VNbO4 (space group Cmmm)
functional: DFT (PBEsol)
mean atomic volume: 10.8 Å3/atom

ordered Ge0.25Si0.75 (space group P-4m2), -4.5% biaxial strain parallel to (001)
functional: PET-OMat-S (machine-learned potential)
mean atomic volume: 19.9 Å3/atom

1T-HfSe2 (space group P-3m1), +3% biaxial strain in the (0001) plane
functional: PET-OMat-S+D3(BJ) (machine-learned potential)
mean atomic volume: 25.3 Å3/atom

MgLiSn (space group F-43m), +2% uniaxial strain parallel to [111]
functional: DFT (PBEsol)
mean atomic volume: 21.5 Å3/atom

Cs2IrCl3I3 (space group R3m)
functional: DFT (PBEsol)
mean atomic volume: 35.1 Å3/atom

PbZnSeTe (space group R3m)
functional: MACE-MPA-0 (machine-learned potential)
mean atomic volume: 30.7 Å3/atom

sodium yttrium sulfide (space group R-3m)
functional: DFT (PBEsol)
mean atomic volume: 22.1 Å3/atom
measured: volume = 22.49 Å³/atom (302 K, diffraction)

Mg3Ir (space group P63/mmc), +1.5% biaxial strain in the (0001) plane
functional: PET-OMat-S (machine-learned potential)
mean atomic volume: 19.2 Å3/atom
measured: unstrained Mg3Ir (P63/mmc): volume = 18.43 Å³/atom (diffraction)

FeCo (space group R-3m)
functional: EAM (force field)
mean atomic volume: 11.3 Å3/atom
measured: FeCo (Pm-3m): volume = 11.66 Å³/atom (diffraction)

BiSbTe3 (space group Pmc21)
functional: PET-OMAD-S+D3(BJ) (machine-learned potential)
mean atomic volume: 30.1 Å3/atom

LaGaO3 (space group Imma)
functional: MACE-MPA-0 (machine-learned potential)
mean atomic volume: 12.1 Å3/atom
measured: LaGaO3 (Pnma): volume = 11.74 Å³/atom (diffraction)

NbSiC2 (space group P6_3mc), under an applied pressure of 16 GPa
functional: PET-OMAD-S (machine-learned potential)
mean atomic volume: 11.4 Å3/atom

In3Sn (space group C2/m)
functional: WC
mean atomic volume: 26.4 Å3/atom

magnesium orthostannate (space group Pbam)
functional: MACE-MPA-0 (machine-learned potential)
mean atomic volume: 11.5 Å3/atom

gallium(II) selenide (space group P-6m2)
functional: PBE+D3(BJ)
mean atomic volume: 24.4 Å3/atom
measured: volume = 24.14 Å³/atom (diffraction)

cubic rhenium trioxide (space group Pm-3m)
functional: PET-OMAD-S (machine-learned potential)
mean atomic volume: 13.2 Å3/atom
measured: volume = 13.02 Å³/atom (diffraction)